First-principles data

1. In2BP2As (Imm2): PBE+D3(BJ) theoretical lowest direct bandgap 0.726 eV
2. Ge2SiN4 (P21/m), -2.4% biaxial strain in the (010) plane, other dimensions held: PBE0@PBE theoretical lowest direct bandgap 5.399 eV
3. HfGeZrTiO8 (I-4), +0.8% biaxial strain in the (001) plane: GLLB-SC theoretical lowest direct bandgap 5.684 eV
4. α-PbO2-type SnO2: GW (G0W0@PBE) theoretical lowest direct bandgap 2.520 eV; vs experiment: SnO2 (Pbcn): band gap = 3.74 eV (film, optical transmission)